DD-r²SCANH run on Sc2GeO5 [C2/c], +2% uniaxial strain along [010] finished: calculated minimum direct band gap = 7.417 eV
hybrid DFT (HSE06) run on trigonal Pb3Zn3S2Se4 [P3m1], keeping the Hg3Zn3S2Se4 lattice finished: calculated minimum direct band gap = 1.682 eV
HSE06@PBE run on trigonal HfGeSi2O8 [P3], (0001)-plane biaxial strain: +1.6%, cell clamped out of plane finished: calculated minimum direct band gap = 6.411 eV
hybrid DFT (HSE06) run on monoclinic BaAl4O7 [C2/c], +2.4% uniaxial deformation along [001] finished: calculated minimum direct band gap = 5.552 eV, strain-induced change in total energy = 4.046 meV/atom, uniaxial stress (tension positive) = 3.997 GPa
DFT (r2SCAN) run on hexagonal Sr4Li4AsPBi2 [P-6m2] finished: calculated minimum direct band gap = 1.377 eV
DFT (PBEsol) run on orthorhombic Rb3KNa2Li2Te4 [Fmm2] finished: calculated minimum direct band gap = 2.143 eV
PBEsol+D3 run on orthorhombic Ga4AlInN6 [Cmmm], -0.8% uniaxial deformation along [001] (remark: doubtful: the gap is so narrow that the bands may be crossed or inverted) finished: calculated minimum direct band gap = 1.322 eV
PBE0-1/3 run on orthorhombic Cu4InGaAl2S8 [Amm2], +1% uniaxial deformation along [100] finished: calculated minimum direct band gap = 3.314 eV
hybrid DFT (HSE06) run on orthorhombic SrLaCuS3 [Cmcm], -1.6% uniaxial deformation along [010] finished: calculated minimum direct band gap = 2.605 eV; vs lab value: unstrained SrLaCuS3 (alloy, Pnma): band gap = 1.86 eV (diffuse reflectance)
DD-r²SCANH run on trigonal BaInAlF6 [P312] finished: calculated minimum direct band gap = 6.914 eV
BLYP run on HgAl4As4Se [R3m], on the lattice of HgGa4As4Se finished: calculated minimum direct band gap = 1.262 eV
DD-r²SCANH run on rhombohedral B2PSb [R3m] finished: calculated minimum direct band gap = 1.708 eV
DFT-LDA run on trigonal GeSb4S7 [P-3m1] (remark: doubtful: the gap is so narrow that the bands may be crossed or inverted) finished: calculated minimum direct band gap = 0.033 eV
rVV10 run on C6Cl4O2 [P21/c], -1.5% biaxial strain in the (001) plane finished: calculated minimum direct band gap = 1.303 eV
TASK run on Ga3AlPAs3 [Pmm2], on the lattice of Ga3AlPSb3 finished: calculated minimum direct band gap = 0.815 eV
DFT (r2SCAN) run on orthorhombic Ga6AlPSb6 [Imm2] finished: calculated minimum direct band gap = 0.649 eV
DFT-LDA run on CBr3F [Pnma], at 6 GPa finished: calculated minimum direct band gap = 3.118 eV
hybrid DFT (HSE06) run on Ga5C3N [P63mc], on the lattice of Al5C3N finished: calculated minimum direct band gap = 1.712 eV
DFT (PBEsol) run on NaLaIn2I6 [R3] finished: calculated minimum direct band gap = 2.332 eV
r²SCAN+D3(BJ)-ATM run on orthorhombic C12H8O4S4 [C222_1], under biaxial strain of +2.4% in the (001) plane finished: calculated minimum direct band gap = 1.782 eV
GW (G0W0@r²SCAN) run on monoclinic C2H2Cl4 [P2_1/c] finished: calculated minimum direct band gap = 8.619 eV
DFT (r2SCAN) run on monoclinic Ba2N6BrCl [Pm] finished: calculated minimum direct band gap = 4.673 eV
HSE06+D3 run on Pt5S8Se2 [P-3m1], at 1 GPa finished: calculated minimum direct band gap = 1.387 eV
HSE06+D3 run on triclinic C6Al2Cl10N2S4 [P-1], +2% uniaxial deformation along [001] finished: calculated minimum direct band gap = 1.529 eV
hybrid DFT (HSE06) run on cubic Ag3PSe4 [P-43m] (remark: doubtful) finished: calculated minimum direct band gap = 1.101 eV
M06-HF run on monoclinic AgGaOS [P2_1/c] finished: calculated minimum direct band gap = 7.298 eV, median ħω of optical transitions = 13.15 eV
hybrid DFT (HSE06) run on orthorhombic GeSiO4 [Cmmm] finished: calculated minimum direct band gap = 5.291 eV
GW (G0W0@r²SCAN) run on monoclinic Ge3Si3N8 [C2] finished: calculated minimum direct band gap = 5.126 eV
DFT (PBEsol) run on triclinic In4Ta2O11 [P-1] finished: calculated minimum direct band gap = 1.804 eV
r²SCAN+D3(BJ) run on triclinic HfZr2S5Te [P1], under biaxial strain of -1% in the (001) plane finished: calculated minimum direct band gap = 1.313 eV
PBE0 run on cubic Au2MoO4 [Fd-3m] finished: calculated minimum direct band gap = 2.696 eV
hybrid DFT (HSE06) run on MgCdSSe [R3m], +1.5% uniaxial strain along [0001] finished: calculated minimum direct band gap = 2.124 eV, strain-induced change in total energy = 1.256 meV/atom, uniaxial stress (tension positive) = 1.051 GPa